First-principles data

crystal; symmetry; system; method; calculated direct gap E_g,dir [eV]; experiment
OsSbS; No. 14; -; DD-r2SCANH; 1.793; band gap 1.2 eV (powder, 300 K, handbook value)
BeMg3Te4; No. 8; uniaxially strained by -0.5% along [010]; DFT-PBEsol; 2.210; -
Li2HfI6; No. 148; -; RS-DDH; 3.775; -
K2HfCl2I4; No. 12; -; DFT-PBEsol; 2.043; -